According to DFT (PBE), ScNbCo2Sb2 (R3m) has a computed bandgap energy of 0.98 eV. According to HSE06@PBE, the (110) BeZnSe2 surface (I-42d) (9.7 Å thick film) has a computed bandgap energy of 3.36 eV. At the HSE06 hybrid DFT level, an ultrathin sheet of copper(I) iodide (P3m1) (2 layers thick) shows a computed bandgap energy of 3.17 eV. As measured, bulk CuI (F-43m) has a band gap of 3.1 eV (approximate value). According to RPBE, TiMo (Cmmm) has a computed bandgap energy of 0.00 eV. At the HSE06@PBE level, the (001) hafnium oxide surface (Pbca) (5.0 Å thick film) shows a computed bandgap energy of 4.88 eV. When bulk HfO2 (amorphous) is measured, the band gap is 5.7 eV (electron energy loss spectroscopy). At the HSE06@PBE level, CdPbSSe (R3m) shows a computed bandgap energy of 1.03 eV. At the PW91 level, the (110) lithium metaborate surface (I-42d) (6.0 Å thick film) shows a computed bandgap energy of 5.31 eV. When bulk LiBO2 (P21/c) is measured, the optical gap is 7.56 eV (vacuum-UV transmission cutoff). According to HSE06+D3(BJ)-ATM, SnSi2GeO8 (Pm) has a computed bandgap energy of 3.85 eV. According to DFT (PBE), the (110) rutile-type tungsten dioxide surface (14.0 Å thick film) has a computed bandgap energy of 0.00 eV. At the DFT (PBE) level, the (100) TiNbGe2Si2 surface (C2) (6.5 Å thick film) shows a computed bandgap energy of 0.00 eV. At the PBE0@PBE level, the (10-10) wurtzite aluminum antimonide surface (3.8 Å thick film) shows a computed bandgap energy of 3.25 eV. As measured, bulk AlSb (sphalerite, F-43m) has a band gap of 1.58 eV (300 K, indirect). At the HSE06@PBE level, the (100) ordered In0.5Ga0.5P surface (Pmn2_1) (8.1 Å thick film) shows a computed bandgap energy of 2.38 eV. When bulk In0.5Ga0.5P (alloy, F-43m) is measured, the band gap is 1.98 eV. At the SCAN level, Sc3MgC (Pm-3m) shows a computed bandgap energy of 0.00 eV. According to DFT (PBE), a sheet of SnGeSe2 has a computed bandgap energy of 1.07 eV. According to DFT (PBEsol), antifluorite lithium selenide has a computed bandgap energy of 2.81 eV. According to DFT (PBE), an ultrathin sheet of ordered W0.5Mo0.5S2 (C2/m) (thickness 1 layer) has a computed bandgap energy of 1.82 eV. Experiment gives W0.5Mo0.5S2 (alloy, P63/mmc) a band gap of 2.2 eV (1 layer, 300 K, scanning tunnelling spectroscopy).